Computed values

PBE0-D3(BJ) predicts that gaseous HfCl(NMe2)3 has an electric dipole moment of 2.96 D, a HOMO level of -6.40 eV, a calculated E<sub>LUMO</sub> − E<sub>HOMO</sub> of 6.04 eV, a ZPE correction to the electronic energy of 644.0 kJ/mol, a S° at T = 298 K of 561 J/(mol K) and a harmonic vibrational frequency of the most intense IR band of 2977 cm-1.

HISS gives an O vacancy with added Cl near the interface of amorphous Al2O3 on amorphous InGaZnO4 (1.2 Å into the amorphous Al2O3 from interface 1) (remark: one site in one model; includes a wider rearrangement of the stack; a lower structure may be missing; not checked against measurements) a chlorine binding energy (positive when bound, relative to the free atom) for E<sub>F</sub> at the top of the valence band of amorphous InGaZnO<sub>4</sub> of -0.69 eV, a binding energy E<sub>b</sub> referenced to an isolated Cl atom, positive for a bound state, for the Fermi level at the middle of the amorphous InGaZnO<sub>4</sub> band gap of 1.09 eV and a binding energy E<sub>b</sub> referenced to an isolated Cl atom, positive for a bound state, for the Fermi level at the conduction band minimum of amorphous InGaZnO<sub>4</sub> of 2.86 eV.

r²SCAN+rVV10 gives a single Ir adatom at an Zn-substituted B-type step of Ir(111), with every second edge atom replaced by Zn (remark: this method missed its lab check on barriers; the adatom is metastable, as it's lower once it enters or rearranges the surface; the program warned about an electronic state; the added element's arrangement is assumed) a downhill exchange barrier at the step, from the upper edge of 0.273 eV and a Schwoebel barrier for exchange at the step edge (descent saddle less terrace saddle) of -0.334 eV.

binary-encounter-Bethe (BEB) theory on Hartree-Fock orbitals with an ωB97M-V threshold gives gaseous Ni(NH2)2 (name: diamidonickel) (remark: not checked against measurements; its ionization threshold is unsure; Hartree-Fock's electronic state may differ from DFT's) an electron collisional ionisation rate coefficient in a Maxwellian plasma with kT_e = 2 eV of 2.9e-16 m³/s, an electron collisional ionisation rate coefficient in a Maxwellian plasma with kT_e = 3 eV of 2e-15 m³/s, an electron collisional ionisation rate coefficient in a Maxwellian plasma with kT_e = 5 eV of 1.2e-14 m³/s and an electron collisional ionisation rate coefficient in a Maxwellian plasma with kT_e = 10 eV of 5.6e-14 m³/s.

HSE06 ΔSCF on r²SCAN+rVV10 geometries predicts that a C atom (in C6H17HfN2O; bonded to 2 H, N and C; one of 2 alike) of the adsorbed product of the step O-Hf(NEtMe)3* + H2O → O-Hf(NEtMe)2(OH)* + HNEtMe (earlier: Hf(NEtMe)4 binds at O-H and loses NEtMe as HNEtMe) on α-Al<sub>2</sub>O<sub>3</sub> (0001) (hydroxylated, bridging OH: 15.3 nm⁻²) (adsorption density 0.73 nm⁻²) (remark: its lab check passed, but had no case like this; the product may have lower forms) has a C 1s core ionization energy (relative to the vacuum level of the surface with no adsorbate, calibrated using one experimental peak) of 289.51 eV.

RPBE//r²SCAN+rVV10 gives the reaction Mg* + Cl* + HBr(g) → MgBr* + HCl(g) at a top Mg atom (originally bonded to 5 Cl) on (10-14) MgCl<sub>2</sub> (1.56 nm² supercell) (remark: not checked against measurements) an energy change on ligand uptake of 0.05 eV.

HSE06 on r²SCAN geometries predicts that an O atom (bonded to 1 Ga and 3 Zn at 1.87 to 2.08 Å) in amorphous Ga-Zn-O with Ga:Zn = 1:1 (quenched, defect-free, sample ID 1) (remark: such values missed their lab check; a learned potential made the glass) has a C_Q (e²qQ/h) of ¹⁷O of 3.10 MHz.

ωB97M-V//ωB97X-D3(BJ) predicts that the gas-phase ion-pair formation e⁻ + Ir(Me-amd)(cod) → Ir(Me-amd)⁻ (rearranged) + cod⁺ + e⁻ (Me-amd: N,N'-dimethylacetamidinato, cod: 1,5-cyclooctadiene) (remark: not checked against measurements; includes a large, rough spin-orbit shift) has a reaction threshold energy from thermochemistry at 0 K of 12.59 eV.

r²SCAN+rVV10 gives the reaction O-Mo(NMe2)3* → O-MoH(NMe2)2* + MeN=CH2 (β-hydride elimination; following O-H* + Mo(NMe2)4 → O-Mo(NMe2)3* + HNMe2; the grafted Mo is bonded to one O of the surface) on α-cristobalite SiO2(101) with 4.9 single silanols per nm² (1.63 nm² cell) (remark: not checked against measurements; a structure isn't fully relaxed) a reaction energy including product desorption of 2.15 eV and a desorption energy of the volatile product of 1.64 eV.

HISS predicts that N_O in low-density a-InGaZnO<sub>4</sub> (5.24 g/cm³) (O site with Ga–O = 1.83 Å, Zn–O = 1.98 Å and In–O = 2.05 Å before defect formation) (remark: a learned potential made the glass; not checked against measurements, and a related check on crystals missed; one site in one model) has a ΔE for filling V_O with ½N<sub>2</sub> (q = 0 → -1, E<sub>F</sub> = E<sub>CBM</sub>, negative if favorable) of 0.31 eV and a ΔE for filling V_O with ½N<sub>2</sub> (q = +2 → -1, E<sub>F</sub> = E<sub>CBM</sub>, negative if favorable) of -1.62 eV.

DFT-r2SCAN predicts that an In atom (neighbours O at 2.06, 2.13, 2.13, 2.23 and 2.51 Å; H at 1.79 Å; nearest metal In at 3.16 Å; 1.79 Å from the defect) at interstitial H (charge -1; as H on metal; nearest metals In at 1.8 Å, In at 1.9 Å, In at 2.8 Å, In at 2.9 Å and In at 3.5 Å) in amorphous In<sub>2</sub>O<sub>3</sub> (a-In<sub>2</sub>O<sub>3</sub>) (remark: such values missed their lab check, which had only other elements; a learned potential made the glass; usually not the lowest form at this charge) has a ¹¹⁵In NMR quadrupolar coupling parameter C_Q of -188 MHz and an EFG asymmetry parameter η of 0.83.

DFT-r2SCAN gives Rb<sub>3</sub>Au<sub>7</sub> (Cmmm) (axes a < c < b) an a-axis lattice constant of 5.613 Å, a unit cell dimension b of 13.428 Å and a c-axis lattice parameter of 7.307 Å. Experiment gives it a = 5.579, b = 13.267, c = 7.265 Å (diffraction, on the paper's own axes).

RPBE on rescaled r²SCAN geometries predicts that a free-standing (100) nanofilm (thickness 1.16 nm) of TaP (I4<sub>1</sub>md) (7 atomic layers thick, [001] transport direction, T = 300 K) (remark: not checked against measurements) has a G<sub>ball</sub>/W of 1.75 G₀/nm, a ballistic Landauer conductance per cross-sectional area G/A of 0.116 ×10¹⁵ S/m², a ratio of ballistic conductance per cross-sectional area to that of the bulk of 4.86, a σ/σ<sub>bulk</sub> in the constant relaxation time approximation with τ = τ<sub>bulk</sub> of 3.18 and a majority-spin fraction of the ballistic conductance of 58 %.

DFT-r2SCAN gives an O atom (bonded to 1 In and 3 Ga; 2.61 Å from the defect) at an O vacancy holding one H (charge -1; as H on metal; the missing O was bonded to 1 In and 2 Ga; nearest metals Ga at 1.8 Å, Ga at 1.8 Å, In at 2.1 Å, Ga at 3.6 Å and Ga at 3.6 Å) in amorphous oxide with a metal composition of In:Ga:Zn = 2:3:1 (remark: such values missed their lab check; a learned potential made the glass; it may ionize in a larger cell; metals trap two of the electrons, and in HSE06 such forms are almost never as stable as charge +1) a C_Q (e²qQ/h) of ¹⁷O of 1.75 MHz and an EFG asymmetry parameter η of 0.52.

a collision-limit estimate on r²SCAN-D4//PBE0-D3(BJ) gives the gas-phase reaction SiCpH3 → SiCpH2 + H (remark: not checked against measurements) a log10 of an upper bound on the high-pressure rate constant in s⁻¹ at 200 °C of -22.9, a log10 of an upper bound on the high-pressure rate constant in s⁻¹ at 300 °C of -15.9 and a log10 of an upper bound on the high-pressure rate constant in s⁻¹ at 400 °C of -11.0.

ωB97M-V//r²SCAN+rVV10 gives the reaction Hf* + TiCl4(g) → [1 Ti in Hf's place]* + HfCl4(g) at a top Hf atom (originally bonded to 5 O) on bare amorphous HfO2 (1.19 nm² cell) (remark: not checked against measurements; one patch of a glass that a learned potential made) a calculated reaction energy of the conversion reaction of 0.41 eV.

DFT (LDA) predicts that bilayer α-In<sub>2</sub>Se<sub>3</sub> with oppositely polarized layers (tetrahedral sides inward) in AcBbA BcCaB registry (ε<sub>xx</sub> = ε<sub>yy</sub> = +4%, atomic planes listed from the bottom, A/B/C for anions and a/b/c for cations) (remark: not checked against measurements) has a VBM energy with the top-side vacuum level set to zero of -6.658 eV and a conduction band minimum relative to the top vacuum level of -6.287 eV.

optB88-vdW//rev-vdW-DF2 predicts that the carbon-depositing step CCCCC* → CCCC* + C* on the (10-15) face of ruthenium (remark: not checked against measurements) has an energy change of the surface reaction, each species adsorbed on its own of -0.52 eV.

harmonic transition-state theory on rev-vdW-DF2 predicts that the reaction chd* → cyclo[CH2CHCHCHCHCH]* + H* on Mo(110) precovered with 10.7 H per nm² (1.12 nm² cell, chd: 1,3-cyclohexadiene) (remark: this method missed its lab check on clean surfaces' barriers; may be too fast, as any rise to the separated fragments isn't counted) has a log10 k<sub>f</sub>(200 °C) in s⁻¹ of 11.9, a log10 k<sub>f</sub>(300 °C) in s⁻¹ of 12.1 and a log10 k<sub>f</sub>(400 °C) in s⁻¹ of 12.2.

rev-vdW-DF2 gives interstitial chlorine just below the aluminum-terminated (100) surface of RuAl (Cl: 1.4 at./nm², strongest-binding site ≤ 2.15 Å deep) (remark: this method missed its lab check on pure metals; a host atom moved far off its site) a formation energy of absorbed chlorine from HCl(g) with ½ H<sub>2</sub>(g) as byproduct (negative means exothermic) of 4.75 eV and a relative energy vs. surface Cl of 6.74 eV.

DFT-PBEsol predicts that coherently strained V on Co(0001) (remark: the same calculation in r2SCAN+rVV10 missed its lab check on wetting) has a ΔE per atom for adding monolayer 1 from unstrained bulk metal (< 0 for wetting) of 0.34 eV, an energy cost per atom of growing monolayer 2 from strain-free bulk metal of 0.17 eV, an energy cost per atom of growing monolayer 3 from strain-free bulk metal of 0.28 eV and a formation energy of the first monolayer per unit area, from the bulk metal and the bare substrate of 1.05 J/m^2.

transition-state theory on r²SCAN+rVV10 predicts that MoO2Cl2 adsorbed on a full inhibitor layer of hexanethiol (bound by HexSH → C6H13S* + ½ H2; 5.6 per nm²), less one molecule per cell, on pristine (100) surface of TiN (surface cell area 1.78 nm²) (remark: not checked against measurements; with estimated vibrations) has an Arrhenius activation energy of molecular desorption at 400 °C of 3.30 eV, a log10 of the prefactor of molecular desorption in s⁻¹ at 400 °C of 19.1, a common logarithm of k<sub>des</sub> in s⁻¹ for the molecularly adsorbed species leaving intact at 250 °C of -12.7, a common logarithm of k<sub>des</sub> in s⁻¹ for the molecularly adsorbed species leaving intact at 400 °C of -5.6 and a common logarithm of k<sub>des</sub> in s⁻¹ for the molecularly adsorbed species leaving intact at 550 °C of -1.1.

r²SCAN-D4//PBE0-D3(BJ) gives the gas-phase reaction Ru(MeCp)2 → Ru(MeCp) + MeCp (remark: not checked against measurements) a Δ<sub>r</sub>H(298 K) of 561.9 kJ/mol.

DFT-r2SCAN gives a free-standing 1.89 nm thick (111) film of Al3Sc (Pm-3m) (8 atomic layers, with 3.5 F atoms/nm² adsorbed in an ordered layer on the top face) a z(F) − z(highest film atom) of 1.26 Å, a minimum distance between adsorbed F and its nearest Al neighbor of 1.80 Å and a minimum distance between adsorbed F and its nearest Sc neighbor of 2.13 Å.

PBEsol ΔSCF on HSE06 geometries gives a Si atom (bonded to 4 O at 1.58 to 1.78 Å; 2.9 Å from the defect's centre; 0.5 Å into the amorphous SiO2 from the interface) at an O vacancy (charge +2; 1.7 Å into the amorphous SiO2 from the interface) in a stack of a-Al<sub>2</sub>O<sub>3</sub>/a-SiO<sub>2</sub> stack (remark: atoms' shifts narrowly missed their lab check; one small model of the interface; atoms move off their sites; not converged with the cell's size; the frozen core made Si's shifts 12% too large in test molecules) a Si 2p core-level shift with respect to the mean binding energy in the interior of a-SiO<sub>2</sub> without the defect of 1.28 eV, a Si 2p core-level shift in the initial-state approximation, relative to the average for atoms inside the amorphous SiO<sub>2</sub> in the absence of the defect of 1.46 eV and a core-hole relaxation contribution to the Si 2p chemical shift vs. the defect-free a-SiO<sub>2</sub> interior average of -0.18 eV.

DFT-r2SCAN predicts that Si3Ge (P-4m2) with Sn on 2.08% of the Si sites (7.5×10²⁰ cm⁻³) (ordered alloy, periodic array of neutral dopants, site beside 2 Si and 2 Ge, at the undoped r2SCAN lattice, site symmetry mm2, no spin-orbit coupling) (remark: not checked against measurements; another form is close in energy, and other methods may prefer it) has a zone-folding-corrected conduction-band group velocity relative to the undoped band's, at the Fermi level that one electron per dopant would give of 0.99, a Bloch character of the unfolded conduction band at the filling level for one electron per dopant atom of 99 %, a Sn-derived fraction of the conduction band (CB) at the nominal Fermi level for one electron per impurity of 2.0 % and a wavefunction weight of the undoped conduction band on the replaced atom, at the nominal Fermi level for one electron per impurity atom of 1.5 %.

RPBE on r²SCAN+rVV10 geometries gives isolated Cu atom on a suspended pristine 1H-WS<sub>2</sub> monolayer (remark: not checked against measurements) a through-sheet diffusion barrier from where the atom lands of 5.04 eV.

RPBE//rev-vdW-DF2 gives *AlH(CH<sub>3</sub>)<sub>2</sub> + *TaBr<sub>5</sub> → *AlH(CH<sub>3</sub>)<sub>2</sub>Br + *TaBr<sub>4</sub> on Al-terminated Al<sub>3</sub>Ta(110) (remark: further bonds break past the saddle) an E<sub>TS</sub> − E<sub>IS</sub>, with the reactants adsorbed separately as the initial state of 0.39 eV.

r²SCAN-D4/SMD//B3LYP-D4 gives the wet-etch step in which aqueous HF<sub>2</sub>⁻ cleaves Ge(OH)<sub>3</sub>-Cl at the Ge-Cl bond (with 3 extra explicit water molecules and 1 M etchant, via an associative route) (remark: this method missed its lab check) a ΔG of the reactant complex vs. separated reactants (25 °C) of -5.2 kJ/mol, a Gibbs energy of activation for TS1 measured from the separated reactants (Ge-F formation and H transfer, 25 °C) of 9.0 kJ/mol, a G<sub>rel</sub> of the intermediate (adduct, 25 °C, separated reactants as reference) of -17.1 kJ/mol, a G(TS2) − G(separated reactants) for the Ge–Cl bond-breaking step at 25 °C of -7.8 kJ/mol and a G(product complex) − G(separated reactants) at 25 °C of -32.2 kJ/mol.

RPBE + Boltzmann transport predicts that MgPd<sub>5</sub>P (P4/mmm) (remark: the same calculation in r2SCAN missed its lab check) has a phonon-limited electrical resistivity along a at 673 K of 33.3 uOhm cm, a c-axis phonon-limited resistivity at 673 K of 23.4 uOhm cm and an average electrical resistivity over crystal directions at 673 K, phonon scattering only of 29.2 uOhm cm.

LAK on r²SCAN geometries predicts that a Zn atom (neighbours O at 1.87, 1.98, 1.98 and 2.06 Å; nearest metal Zn at 2.60 Å; 4.36 Å from the defect) at interstitial H (charge 0; as H on metal; nearest metals Zn at 1.7 Å, Zn at 1.8 Å, Zn at 2.1 Å, Zn at 3.5 Å and Ga at 3.5 Å) in amorphous oxide with a metal composition of In:Ga:Zn = 2:1:3 (remark: a learned potential made the glass; the structure isn't a minimum in HSE06; this form is never the stable one in HSE06) has a l = 0 component of the spin population in the atom's PAW augmentation sphere of -0.007 electrons, an α minus β p-electron population in the atom's PAW sphere of -0.003 electrons and a d-orbital spin population in the atom's PAW sphere of 0.047 electrons.

r²SCAN+rVV10 gives HfI<sub>4</sub>/Cu(111), clean surface (molecular adsorption, coverage 1.14 nm⁻²) a Bader charge on the adsorbate (net, positive for electron loss) of -0.05 e and a ΔWF on adsorption of -0.54 eV.